Formula & Space group & Method & Remark & Result & lab value \\
\hline
ordered YIn$_{0.5}$Ga$_{0.5}$ & #123 & DFT (r2SCAN) & metallic, and in good metals electrons carry most of the heat & Pugh's ratio B/G 2.19; compressional wave velocity 4.13 km/s; transverse sound velocity 2.20 km/s; average sound velocity 2.45 km/s; θ$_{Debye}$ 252 K; κ$_{L}$,min 0.56 W/(m·K) & - \\
scheelite HoVO$_{4}$ & - & DFT (r2SCAN) & - & volume 12 Å^3/atom & HoVO4 (I41/amd): volume 13.30 Å³/atom (diffraction) \\
C$_{2}$H$_{6}$Cl$_{3}$O$_{2}$Ta & #2 & r²SCAN+rVV10 & - & ΔE$_{f}$ -1.0 eV atom⁻¹ & - \\
UPb$_2$Se$_4$ & Pbam & r²SCAN+rVV10 & - & U–Se nearest-neighbor distance 2.81 angstrom; Pb–Se nearest-neighbor distance 2.92 angstrom & - \\